DFT results

## Bi4 La1 Pt4 Y3 [Cm], +1.2% (001) biaxial strain
PBEsol results
remark: doubtful: the gap is so narrow that the bands may be crossed or inverted
calculated band gap: 0.05 eV

## InGaN2 [P3m1]
LDA results
calculated band gap: 0.45 eV
expt.: In0.5Ga0.5N (alloy, wurtzite, P63mc): band gap = 1.75 eV (film, 295 K, optical absorption)